{"formula": "tetragonal Bi2MnCa", "sg": "P4/nmm, No. 129", "case": "(110) plane strained biaxially by -3%", "xc": "PET-OMat-S (machine-learned potential)", "average volume per atom [Å3/atom]": 27, "experiment": "unstrained Bi2MnCa (P4/nmm): volume 28.05 Å³/atom (diffraction)"}
{"formula": "cubic ZnO", "sg": "F-43m, No. 216", "xc": "PBE+D3(BJ)", "average volume per atom [Å3/atom]": 12, "experiment": "ZnO (P63mc): volume 11.90 Å³/atom (293 K, diffraction)"}
{"formula": "nevskite (BiSe)", "sg": "P-3m1, No. 164", "case": "(0001) plane strained biaxially by +1.5%", "xc": "PBE+D3(BJ)", "average volume per atom [Å3/atom]": 29, "experiment": "unstrained BiSe (Fm-3m): volume 26.87 Å³/atom (diffraction)"}
{"formula": "ZnSnO2", "sg": "Pm", "case": "-0.75% biaxial strain in the (001) plane", "xc": "SevenNet-0 (machine-learned potential)", "average volume per atom [Å3/atom]": 16}
{"formula": "trigonal Mn2YbSb2", "sg": "P-3m1, No. 164", "case": "(0001) plane strained biaxially by -1%", "xc": "SevenNet-l3i5 (machine-learned potential)", "average volume per atom [Å3/atom]": 26, "experiment": "unstrained Mn2YbSb2 (P-3m1): volume 26.35 Å³/atom (diffraction)"}
{"formula": "tetragonal Ge4C", "sg": "I-4m2, No. 119", "xc": "PBEsol", "average volume per atom [Å3/atom]": 18}
{"formula": "TaOsAuZn", "sg": "P4mm", "case": "at 8 GPa", "xc": "PBEsol", "average volume per atom [Å3/atom]": 15}
{"formula": "orthorhombic Cd2PbS3", "sg": "Cmmm, No. 65", "xc": "PET-MAD-S 1.6 (machine-learned potential)", "average volume per atom [Å3/atom]": 25}
{"formula": "trigonal Mg6S3Te2Se", "sg": "P31m, No. 157", "case": "(0001) plane strained biaxially by +1%", "xc": "PBE", "average volume per atom [Å3/atom]": 27}
{"formula": "tetragonal Ni2FeMn", "sg": "I-4m2, No. 119", "xc": "CHGNet 0.3.0 (machine-learned potential)", "remark": "not the ground state", "average volume per atom [Å3/atom]": 11}
{"formula": "rhombohedral CrCdSe2", "sg": "R3m, No. 160", "case": "[11-20] axis strained uniaxially by +2%", "xc": "PBEsol", "average volume per atom [Å3/atom]": 26}
{"formula": "rhombohedral Si2VMo2N5", "sg": "R3m, No. 160", "case": "[0001] axis strained uniaxially by -0.75%", "xc": "PET-OMAD-S (machine-learned potential)", "average volume per atom [Å3/atom]": 9}
{"formula": "monoclinic Lu2La2N3F3", "sg": "Pm, No. 6", "case": "(001) plane strained biaxially by +1%", "xc": "MACE-MPA-0 (machine-learned potential)", "average volume per atom [Å3/atom]": 16}
{"formula": "tetragonal Cd2SSe", "sg": "P4/mmm, No. 123", "case": "P = 4 GPa", "xc": "PBE+D3", "average volume per atom [Å3/atom]": 21}
{"formula": "orthorhombic NiCo5Fe6", "sg": "Cmmm, No. 65", "case": "(001) plane strained biaxially by -0.5%", "xc": "PBEsol", "average volume per atom [Å3/atom]": 11}
{"formula": "body-centered cubic Mo", "xc": "revTPSS", "average volume per atom [Å3/atom]": 16, "experiment": "volume 15.58 Å³/atom (diffraction)"}
{"formula": "4H-Cu", "case": "[11-20] axis strained uniaxially by +1.5%", "xc": "PBEsol", "average volume per atom [Å3/atom]": 11, "experiment": "unstrained Cu (Fm-3m): volume 11.60 Å³/atom (diffraction)"}
{"formula": "monoclinic TaGeSi", "sg": "P2, No. 3", "case": "P = 8 GPa", "xc": "MACE-MPA-0 (machine-learned potential)", "average volume per atom [Å3/atom]": 15}
{"formula": "cubic Li3Bi", "sg": "Fm-3m", "xc": "PBEsol", "average volume per atom [Å3/atom]": 19}
{"formula": "tetragonal Ga2YLaO6", "sg": "P4/mmm, No. 123", "xc": "r2SCAN", "average volume per atom [Å3/atom]": 11}
{"formula": "orthorhombic Al3GaRhEu", "sg": "Pmma, No. 51", "xc": "PBE+U", "average volume per atom [Å3/atom]": 19}
{"formula": "monoclinic Zn2Cd2MgO5", "sg": "C2/m, No. 12", "xc": "MACE-MPA-0 (machine-learned potential)", "average volume per atom [Å3/atom]": 12}
{"formula": "tetragonal CuCdO2", "sg": "P4/mmm, No. 123", "xc": "LDA", "average volume per atom [Å3/atom]": 11}
{"formula": "tetragonal Hf2SrBaO6", "sg": "P4/mmm, No. 123", "case": "(001) plane strained biaxially by +1%", "xc": "PET-OMat-S+D3(BJ) (machine-learned potential)", "average volume per atom [Å3/atom]": 14}
{"formula": "rock-salt ZrN", "sg": "Fm-3m", "case": "-1% biaxial strain in the (001) plane", "xc": "r2SCAN", "average volume per atom [Å3/atom]": 12, "experiment": "unstrained ZrN (Fm-3m): volume 11.99 Å³/atom (diffraction)"}
{"formula": "α-Si3N4", "sg": "P31c, No. 159", "case": "(0001) plane strained biaxially by +0.5%", "xc": "PET-OMat-S (machine-learned potential)", "average volume per atom [Å3/atom]": 11, "experiment": "unstrained Si3N4 (P31c): volume 10.49 Å³/atom (diffraction)"}
{"formula": "tetragonal VGaMg2P4", "sg": "I-4, No. 82", "case": "(100) plane strained biaxially by +1%", "xc": "PET-OMAD-S (machine-learned potential)", "average volume per atom [Å3/atom]": 22}
{"formula": "wurtzite CdSe", "sg": "P63mc", "case": "-0.8% biaxial strain in the (0001) plane", "xc": "PW91", "average volume per atom [Å3/atom]": 29, "experiment": "unstrained CdSe (P63mc): volume 28.05 Å³/atom (diffraction)"}
{"formula": "MgCu2GeTe4", "sg": "I-4", "xc": "PBE", "average volume per atom [Å3/atom]": 30}
{"formula": "rhombohedral Tl4As3", "sg": "R-3m, No. 166", "xc": "MS2", "average volume per atom [Å3/atom]": 25}
{"formula": "PbAl2ZrO6", "sg": "I-42m", "case": "at 5 GPa", "xc": "CHGNet 0.3.0+D3(BJ) (machine-learned potential)", "average volume per atom [Å3/atom]": 10}
{"formula": "B20 FeSi", "case": "(001) plane strained biaxially by -0.8%", "xc": "PBEsol", "average volume per atom [Å3/atom]": 11}